crystal & space group & system & experimental value & theory & calculated E$_{g}$^dir [eV] \\
\hline
SnWO$_{5}$ & Pm & - & - & HSE06@PBE & 2.697 \\
NaCl-type strontium telluride & - & +1% [111] uniaxial strain & unstrained SrTe (Fm-3m): smallest direct gap 3.6 eV (optical spectroscopy) & PBE0@PBE & 4.013 \\
SiO$_{2}$ (silicon dioxide) & Ima2 & - & SiO2 (P42/mnm): optical gap 8.75 eV (single crystal, 290 K, optical absorption threshold) & GGA-PBEsol & 5.974 \\
GaInN$_{2}$ & R$\bar{3}$m & under biaxial strain of -3.6% in the (0001) plane & In0.5Ga0.5N (alloy, wurtzite, P63mc): band gap 1.75 eV (film, 295 K, optical absorption) & GGA-PBE & 0.900 \\
orthorhombic perovskite BTO & - & under biaxial strain of +0.5% in the (001) plane & unstrained BaTiO3 (tetragonal, P4mm): smallest direct gap 3.13 eV (single crystal, 298 K, from k^2 extrapolation, optical absorption edge) & HSE03 & 4.093 \\
rhombohedral germanium monotelluride & - & under biaxial strain of +3% in the (0001) plane & - & GW (G₀W₀@PBE) & 0.585 \\
InGaSSe & P$\bar{6}$m2 & -3% [0001] uniaxial strain & - & GW (G₀W₀@PBE) & 1.086 \\
rutile magnesium fluoride & - & - & optical gap 11.8 eV (single crystal) & HSE & 9.348 \\